Simulation summary

According to PBEsol, Ge1 In2 S1 Te2 (Fmm2) has a volume of 25.7 Å³/atom. At the rVV10 level, lead monoxide (I4/m) shows a volume of 23.2 Å³/atom. Experimentally, PbO (P4/nmm) has a volume of 19.64 Å³/atom (2 K, diffraction). At the PBEsol+D3 level, Mg1 O6 P3 Rb1 (R3) shows a volume of 15.4 Å³/atom. According to r2SCAN, Al1 Co3 Cu1 W1 (I4/mmm) (remark: doubtful) has a volume of 11.9 Å³/atom. According to EAM (force field), Ni5Ag (P4/mmm) has a volume of 12.1 Å³/atom. According to HSE06, Be1 Hg1 Te3 Zn1 (Imm2) has a volume of 28.6 Å³/atom. At the HSE12 level, B2 Ga1 N3 (P3m1) shows a volume of 7.5 Å³/atom. At the r2SCAN level, As1 Ba3 H3 P2 Zn3 (R3) shows a volume of 19.9 Å³/atom. At the PBEsol level, C1 Si7 (R3m) shows a volume of 17.5 Å³/atom. According to LDA, Na2PdF6 (P-3m1) (at 5 GPa) has a volume of 10.4 Å³/atom. According to PET-MAD-S 1.6 (machine-learned potential), LiSrP (P4/nmm) has a volume of 21.8 Å³/atom. According to LDA, Cu1 Ga1 Hg2 S3 Te1 (P1) has a volume of 23.0 Å³/atom. According to r2SCAN, Hf1 S2 Sn1 (R-3m) has a volume of 23.8 Å³/atom. According to r2SCAN, B1 In3 N3 P1 (P3m1) has a volume of 14.8 Å³/atom. According to HSE06, As1 Ca1 Ge1 Ru2 (I4mm) has a volume of 17.8 Å³/atom. At the HISS+SOC level, C1 Sc1 Y1 (P2/m) (+1.6% strain applied along the [010] axis) shows a volume of 20.5 Å³/atom. At the SCAN level, RbAgS (P63/mmc) shows a volume of 26.8 Å³/atom. According to LDA, Mg1 S4 Te1 Zn4 (R3m) has a volume of 21.1 Å³/atom. According to HSE06, Ge1 Pb5 Sn2 (Pm) has a volume of 37.6 Å³/atom. According to HSE06, Cl6 Cs1 Pb2 Tl1 (R3) has a volume of 35.7 Å³/atom. According to LDA, Ba1 In2 P2 (R-3m) has a volume of 26.5 Å³/atom. Experiment gives Ba1 In2 P2 (P21/m) a volume of 26.92 Å³/atom (90 K, diffraction). At the r2SCAN level, Co1 Nb1 Pb1 (F-43m) shows a volume of 18.2 Å³/atom. At the LDA level, Al1 As1 In3 Sb3 (Cm) (-1% strain applied along the [100] axis) shows a volume of 30.5 Å³/atom. According to PBEsol, Sr2IrZn (Cm) has a volume of 31.6 Å³/atom. According to r2SCAN, Ba1 Cu1 Rh2 (R-3m) has a volume of 22.7 Å³/atom. At the HSE06 level, Mg1 Sc1 Zr1 (I4mm) shows a volume of 23.6 Å³/atom. At the MACE-MPA-0 (machine-learned potential) level, Mo1 Pt1 W2 (Pmmm) shows a volume of 15.8 Å³/atom. According to r2SCAN, Ag1 Cu2 Nb1 (P4/mmm) has a volume of 14.6 Å³/atom. At the PET-OMat-S (machine-learned potential) level, Ba2Sr2Ti2Te7Se (P1) shows a volume of 36.9 Å³/atom. According to PBEsol, Hg1 Rb1 S2 Tl1 (P2/c) has a volume of 32.7 Å³/atom. At the HSE06 level, Li1 Na1 S1 Se1 Zn1 (Cm) shows a volume of 19.8 Å³/atom. According to PBEsol, C1 Hf1 In1 Ta1 (P-6m2) has a volume of 16.1 Å³/atom.